First-principles data

Crystal  Space group  Case  Functional  Remark  Result  experiment
Sr2AgO2I  R-3m  -  PBEsol  -  transverse speed of sound in a polycrystal 1.905 km/s; elastic Debye temperature 220.0 K  -
Co3Ga  Fm-3m  -  PBEsol  -  elastic constant C12 196.8 GPa; elastic constant C44 134.9 GPa; largest spin moment on one atom 1.766 μB; Poisson's ratio (Hill average) 0.354; longitudinal speed of sound in a polycrystal 5.726 km/s; transverse speed of sound in a polycrystal 2.723 km/s  -
Rh7Au  Fm-3m  -  HSE12s  -  volume 13.9 Å³/atom  -
ordered ScTe0.5Se0.5  R3m  R3m chemical order, 55% hetero-pairs  PBEsol  -  volume 22.0 Å³/atom  -
Li4Co7O16  P21  -  PBEsol+U  -  largest spin moment on one atom 2.592 μB  -
WIr2Co  Ama2  -  MACE-MPA-0 (machine-learned potential)  -  volume 13.8 Å³/atom  -
B5PAs3Sb  R3m  (10-10) in-plane biaxial strain of +3%  HSE06  -  lattice constant a 3.412 Å; lattice constant c 43.05 Å; density 4.862 g/cm³; mean distance to the nearest neighbour 2.074 Å; shortest distance from As to its first shell of neighbours 2.087 Å; longest distance from As to its first shell of neighbours 2.133 Å  -
AlB2P2Sb  P3m1  -  PBEsol  -  calculated band gap 0.23 eV  -
ordered PtIn0.2Al0.8  P4/mmm  -  LDA  -  calculated band gap 0.00 eV  -
KBaAs  P-62m  -  HSE06  -  calculated band gap 1.19 eV  -
Al2TiO5 (aluminum titanate)  Pnnm  P = 20 GPa  r2SCAN  doubtful  hole mass (harmonic mean over directions) 2.932 m_e  -
MnFe14Co  Cmmm  uniaxial strain ε = -1% along [100]  MEAM (force field)  -  energy relative to the unstrained cell 0.483 meV/atom; uniaxial stress, positive in tension -1.337 GPa  -
In2NiFeF7  Imm2  -  r2SCAN  -  largest spin moment on one atom 4.220 μB  -
Cs2BaPb2Te4  C2/m  +3.6% [001]/[010] shear strain  evGW0@r²SCAN  -  calculated smallest direct gap 1.628 eV  -
Ta2W3TiC6  P4mm  -  SG4  -  formation energy -0.31 eV/atom  -
CH3SiNO  Pnma  P = 4 GPa  r²SCAN+D3(BJ)  -  longest distance from N to its first shell of neighbours 1.189 Å; change in volume -18.75 %  -
LiFeO2 (lithium iron(III) oxide)  I41/amd  AFM ↑↑↓↓  PBEsol  -  mean distance to the nearest neighbour 1.947 Å  -
SnGeSi4C4  Cm  -  HSE06  -  density of states within about 0.2 eV of the Fermi level 0.059 states/eV per atom  -
RaSr4O5  C2/m  -  r2SCAN  -  mean distance from the Ra site to its 6 nearest neighbours 2.765 Å  -
C14 TiCr2  P63/mmc  -  HSE06  -  volume 13.0 Å³/atom  volume = 14.05 Å³/atom (diffraction)
MnGe  P213  -3% uniaxial strain along [001]  PBEsol  -  volume 12.6 Å³/atom  -
Cu2ZnO4  I41/a  -  PBEsol  -  volume 9.6 Å³/atom  -
As2Te3 (arsenic telluride)  C2/m  -  r²SCAN+D3(BJ)  doubtful: a label or description may not fit the structure that was computed  bulk modulus 35 GPa  As2Te3 (R-3m): bulk modulus = 37 GPa (295 K, synchrotron powder XRD in a diamond anvil cell)
PdPt3Sn8  Pm-3m  -  PBEsol  -  formation energy -0.46 eV/atom  -
InSiTe3  -  sheet  PBEsol  -  ionization energy 5.23 eV  -
FeCo5Al4  P4/mmm  -  PBEsol+DMFT  -  calculated band gap 0.00 eV  -
InGaZnO4 (IGZO)  R3m  +3% [11-20]/[1-100] shear strain  r2SCAN  -  mean electron effective mass 0.22 m_e  unstrained InGaZnO4 (R-3m): electron mass = 0.2 m_e (Seebeck coefficient against carrier density)
TaNb2Mo2W6  Cm  (100) plane strained biaxially by -3%, remaining dimensions unchanged  HSE06  -  density of states within about 0.4 eV of the Fermi level 0.340 states/eV per atom; energy relative to the unstrained cell 64.87 meV/atom; mean in-plane stress, positive in tension -22.86 GPa  -
RbAlPH  P63mc  -  r2SCAN  -  shear modulus (Hill average) 27.50 GPa; Young's modulus (Hill average) 67.80 GPa; elastic constant C11 92.35 GPa; elastic constant C12 34.38 GPa; elastic constant C13 19.71 GPa  -
C4H7N3Se2  P21/c  -  rVV10  -  shear modulus (Hill average) 4.30 GPa; Young's modulus (Hill average) 11.37 GPa; Poisson's ratio (Hill average) 0.322  -
Heusler NbCo2Al  -  -  HSE06  -  volume 13.2 Å³/atom  -
TiCoNi4Al8  P2/m  -  MACE-MPA-0 (machine-learned potential)  without LO-TO splitting  highest zone-center phonon frequency 380 cm-1  -